With r2SCAN+rVV10, we obtain for GaK₂F₅ [No. 123] a volume per atom of 16.4 Å^3/atom.
With HSE06, we obtain for double perovskite TaInBa₂O₆ a computed VBM–CBM gap of 5.91 eV.
Calculations on monazite-type CaSO₄ with r²SCAN yield a crystallographic density D_x of 3.17 g/cm^3, an energy relative to the most stable decomposition products of 14 meV per atom and an E_coh of 5.11 eV/atom. As measured, CaSO4 (Cmcm) has a cohesive energy of 2887.8 kJ/mol (298 K, enthalpy of atomisation at 298.15 K). As measured, CaSO4 (anhydrite, Cmcm) has a density of 2.93 g/cm³.
With r2SCAN+rVV10, we obtain for Cr₂BaTl₂O₈ [No. 166] a bulk elastic modulus of 50 GPa.
With G0W0 with spin-orbit coupling, we obtain for BaBiO2Cl [Cmcm] a computed VBM–CBM gap of 4.73 eV. In the lab, it shows a band gap of 3.71 eV (powder, UV-vis diffuse reflectance).
With r²SCAN, we obtain for Fe₂Mn₂Bi₄O₁₁ [No. 1] a ΔE_f of -1.48 eV/atom.
With r2SCAN+rVV10, we obtain for Gd₄SbSe₃ [No. 139] a ΔE_f of -1.88 eV/atom.
Calculations on LuLi₃ [No. 194] with r²SCAN yield a total magnetic moment per atom of 0.00 μB/atom.
Calculations on SrAlSbTe4 [Ama2] with r²SCAN yield a crystallographic density D_x of 4.85 g/cm^3, an energy relative to the most stable decomposition products of 73 meV per atom and an E_coh of 3.20 eV/atom.
Calculations on Ag2PdBr4 [P21/c] with HSE06 yield a computed VBM–CBM gap of 1.84 eV.
Calculations on CrMgSiO₄ [No. 74] with r2SCAN+rVV10 yield a maximum local magnetic moment of 3.02 Bohr magnetons, a μ_0M_s of 0.00 T and a ferromagnetic stabilization energy relative to the lowest competing magnetic order of -155 meV per magnetic atom.
With r²SCAN, we obtain for PdAsPO₆ [No. 149] a total magnetic moment per atom of 0.00 μB/atom.